First-principles data

## Ni3Te4 (space group R-3m, no. 166)
GGA-PBEsol results
volume: 19.6 Å³ per atom

## Mn2AlB2 MAB phase
CHGNet 0.3.0 (machine-learned potential) results
volume: 9.3 Å³ per atom
experimental value: volume 9.35 Å³/atom (diffraction)

## SrGeF6 (space group Fm-3m, no. 225)
r2SCAN-L results
volume: 18.7 Å³ per atom

## C3H6N8O6 (space group P-1, no. 2), at 1 GPa
rVV10 results
volume: 9.4 Å³ per atom
experimental value: C3H6N8O6 (P-1) at ambient pressure: volume 10.13 Å³/atom (298 K, diffraction)

## ZrHfSnS6 (space group P3m1)
DFT-LDA results
volume: 21.1 Å³ per atom

## Ba2Cu6In (space group P-3m1, no. 164)
PET-OMat-S (machine-learned potential) results
volume: 20.9 Å³ per atom

## P2S2Se (space group R-3m, no. 166)
r2SCAN+D3(BJ) results
volume: 18.9 Å³ per atom

## CS2 (space group Cmce, no. 64), at 0.5 GPa
HSE06+D3 results
volume: 26.7 Å³ per atom

## NbCo6Ti5 (space group Cmmm, no. 65), at 8 GPa
GGA-PBEsol results
volume: 12.4 Å³ per atom

## C5H4F2OS2 (space group C2/c, no. 15)
HSE06+D3 results
volume: 13.2 Å³ per atom

## Ga3In2 (space group R-3m, no. 166)
GGA-PBEsol results
volume: 21.9 Å³ per atom

## Sc4Co3 (space group R-3m)
SOGGA11 results
volume: 18.2 Å³ per atom

## Ta3Co4Ge4 (space group Immm)
HSE results
volume: 13.5 Å³ per atom

## In5GaAs6 (space group P3m1)
PET-OMAD-S (machine-learned potential) results
volume: 27.4 Å³ per atom

## Ag4Cu3 (space group I4/mmm, no. 139)
r²SCAN results
volume: 14.8 Å³ per atom

## Cd3Zn4S3Te4 (space group R3m, no. 160)
GGA-PBEsol results
volume: 26.5 Å³ per atom